Computed values

At the DFT-PBE level, Sr₂XeO₆ (P2₁/c) shows a volume per atom of 16.3 Å^3/atom. According to DFT-PBEsol, RbOH·2H2O (P4mm) has a total magnetic moment per atom of 0.00 μB/atom. At the PBE0 level, Pb₂CdF₆ (Immm) shows a calculated band gap Eg of 5.92 eV. At the r2SCAN+rVV10 level, Tl₂PdBr₅Cl (I4mm) shows a calculated band gap Eg of 0.49 eV. At the hybrid DFT (HSE06) level, Rb₂SrBr₄ (I4/mmm) shows a calculated minimum direct band gap of 5.22 eV. According to PBEsol+DMFT at 600 K, paramagnetic, Cr₂TeO₅ (P2₁/m) (double counting: following, kelvin: 600) has a calculated energy gap of the paramagnetic state from dynamical mean-field theory of 2.4 eV, a largest screened local moment along one axis from paramagnetic DMFT of 2.9 μ_B and a maximum DMFT instantaneous local moment √⟨m_z²⟩ of 3.07 μ_B. According to DFT-PBEsol, Mg₂HgF₆ (P3̄1m) has a volume per atom of 12.8 Å^3/atom. At the DFT (r2SCAN) level, LuMnFe (P3̄m1) (remark: the magnetic order is undecided) shows a total magnetic moment per atom of 0.00 μB/atom. At the DFT (r2SCAN) level, Zr2Ti2MoCu (P4/mmm) shows a volume per atom of 17.7 Å^3/atom. According to DFT-PBE, ordered CuTe₀.₅S₁.₅ (Cc) has a volume per atom of 20.7 Å^3/atom. According to r2SCAN+U, FeClF₂ (I4₁/amd) has a formation energy with respect to competing phases of 27 meV per atom. At the a learned potential, on a structure that the potential relaxed and DFT didn't level, Ti2P3 (P21/m) shows a volume after relaxation with a machine-learning interatomic potential instead of DFT of 14.61 Å^3/atom, an energy of formation ΔEf from a machine-learned interatomic potential at the geometry optimized with that potential rather than DFT of -0.846 eV atom⁻¹ and a ML-potential decomposition energy (negative if stable, structure relaxed by the potential and not by DFT) of 150 meV per atom. According to DFT (r2SCAN), HfCoSn (P6̄2m) (non-spin-polarized) has an E_f of -0.35 eV atom⁻¹. According to hybrid DFT (HSE06), calcium fluorotitanate (Imma) has a calculated band gap Eg of 5.02 eV. At the DFT (r2SCAN) level, RaBaPo2 (R-3m) shows an E_f of -1.83 eV atom⁻¹. At the DFT-PBE level, V₅Re₂B₈ (Immm) shows a bulk modulus B of 303 GPa. According to hybrid DFT (HSE06), CuBe₂AlSe₄ (P222₁) has an E_f of -0.84 eV atom⁻¹. At the DFT (r2SCAN) level, CaLaAl₂ (Ama2) shows a volume per atom of 26.2 Å^3/atom. According to DFT (r2SCAN), double perovskite strontium copper tungstate has a calculated minimum direct band gap of 0.95 eV. At the DFT (r2SCAN) level, AcAu₂ (I4₁/amd) shows a total magnetic moment per atom of 0.00 μB/atom. At the DFT (r2SCAN) level, NiV3S6 (P-1) shows a total magnetic moment per atom of 0.30 μB/atom. According to DFT-PBE, NaHfFeH₆ (F4̄3m) has a volume per atom of 7.6 Å^3/atom. According to r2SCAN+rVV10, magnesium gallium sulfide (I4̄) has a volume per atom of 21.8 Å^3/atom. In experiments on MgGa2S4 (C2/c), the volume is 20.81 Å³/atom (diffraction). According to DFT (r2SCAN), TlAl3Te6 (Pm) has a density ρ of 3.83 g/cm^3 and a cohesive energy of 3.00 eV atom⁻¹. At the r2SCAN+rVV10 level, aluminum orthophosphate (P3̄) shows a total magnetic moment per atom of 0.00 μB/atom. According to HSEsol, tetragonal Cu₃AsS₄ has a calculated band gap Eg of 1.12 eV. In the lab, Cu3AsS4 (I-42m) shows a band gap of 1.2 eV. At the hybrid DFT (HSE06) level, ordered Cu₃Ta₀.₅Nb₀.₅Se₄ (F4̄3m) shows a calculated minimum direct band gap of 2.49 eV. At the DFT-PBE level, ScPdSn (Pnma) shows a volume per atom of 20.1 Å^3/atom. At the DFT (r2SCAN) level, La₃Ni₂Si₂B₁₂ (I4/mmm) shows a bulk modulus B of 162 GPa. According to r2SCAN+rVV10, AgBiOCl₂ (P2₁/m) has a density ρ of 6.91 g/cm^3, a formation energy with respect to competing phases of 11 meV per atom and a cohesive energy of 3.40 eV atom⁻¹. According to DFT (r2SCAN), V₅Al₂C₃ (R3̄m) has an E_f of -0.60 eV atom⁻¹. According to r2SCAN+rVV10, AgAu₄I₅ (P4̄2₁m) has a density ρ of 7.98 g/cm^3, a formation energy with respect to competing phases of 14 meV per atom and a cohesive energy of 2.64 eV atom⁻¹.